Calculated properties

Ni4PtPd2Fe [#99] / EAM (force field) / elastic stiffness coefficient c44 93.72 GPa / ν_H 0.352 / polycrystalline P-wave velocity 4.609 km s⁻¹ / shear sound speed (polycrystalline) 2.200 km s⁻¹ / θ_D^el 318.8 K
manganese monosulfide [#166] / PBE / elastic stiffness coefficient c44 41.13 GPa / maximum atom-resolved spin moment 4.145 Bohr magnetons / ν_H 0.273 / polycrystalline P-wave velocity 5.586 km s⁻¹ / shear sound speed (polycrystalline) 3.121 km s⁻¹ / θ_D^el 403.2 K [experiment: MnS (Fm-3m): Debye temperature = 318 K (diffraction, neutral-atom scattering factors, X-ray Debye-Waller factors); MnS (α, Fm-3m): ordered moment = 5 μB (for Mn, low temperature, neutron diffraction)]
D022 tantalum trialuminide [#139] / PET-MAD-S 1.6 (machine-learned potential) / elastic stiffness coefficient c44 106.7 GPa / ν_H 0.187 / polycrystalline P-wave velocity 6.216 km s⁻¹ / shear sound speed (polycrystalline) 3.855 km s⁻¹ / θ_D^el 506.4 K
hexagonal indium(III) nitride / LDA (remark: doubtful) / elastic stiffness coefficient c44 45.59 GPa / ν_H 0.331 / Vickers hardness H_V from an empirical formula 7.769 GPa / polycrystalline P-wave velocity 5.407 km s⁻¹ / shear sound speed (polycrystalline) 2.721 km s⁻¹ / θ_D^el 365.2 K [experiment: Vickers hardness = 11.2 GPa, Debye temperature = 660 K (wurtzite, calorimetric, calorimetry); InN (P63mc): C44 = 55 GPa (film, grazing-incidence inelastic x-ray scattering)]
NiCoB2 [#123] / MACE-MPA-0 (machine-learned potential) / elastic stiffness coefficient c44 133.0 GPa / ν_H 0.337 / polycrystalline P-wave velocity 8.475 km s⁻¹ / shear sound speed (polycrystalline) 4.202 km s⁻¹ / θ_D^el 712.0 K
Hg2STe [P-4m2], on the lattice of Cd2STe / Stillinger-Weber (force field) / elastic stiffness coefficient c44 22.22 GPa / ν_H 0.354 / polycrystalline P-wave velocity 3.010 km s⁻¹ / shear sound speed (polycrystalline) 1.429 km s⁻¹ / θ_D^el 155.6 K
fcc palladium / PBEsol / elastic stiffness coefficient c44 78.19 GPa [experiment: C44 = 71.6 GPa (fcc)]
CSi7 [#121] / PET-MAD-S 1.6 (machine-learned potential) / elastic stiffness coefficient c44 89.30 GPa / ν_H 0.225 / Vickers hardness H_V from an empirical formula 10.90 GPa / polycrystalline P-wave velocity 8.973 km s⁻¹ / shear sound speed (polycrystalline) 5.344 km s⁻¹ / θ_D^el 683.3 K
VTaN2 [#187] / PET-OMAD-S (machine-learned potential) / elastic stiffness coefficient c44 197.4 GPa / ν_H 0.219 / polycrystalline P-wave velocity 7.293 km s⁻¹ / shear sound speed (polycrystalline) 4.375 km s⁻¹ / θ_D^el 678.3 K
MgLa6Al [P4/mmm] / PET-OMAD-S (machine-learned potential) / elastic stiffness coefficient c44 13.93 GPa
fluorite-type lanthanum dihydride / LDA / elastic stiffness coefficient c44 47.48 GPa / ν_H 0.300 / polycrystalline P-wave velocity 4.549 km s⁻¹ / shear sound speed (polycrystalline) 2.429 km s⁻¹ / θ_D^el 332.8 K [experiment: Debye temperature = 243 K]
Sr2In3As3 [P4mm] / PET-OMat-S (machine-learned potential) / elastic stiffness coefficient c44 19.41 GPa / ν_H 0.283 / polycrystalline P-wave velocity 2.806 km s⁻¹ / shear sound speed (polycrystalline) 1.544 km s⁻¹ / θ_D^el 169.8 K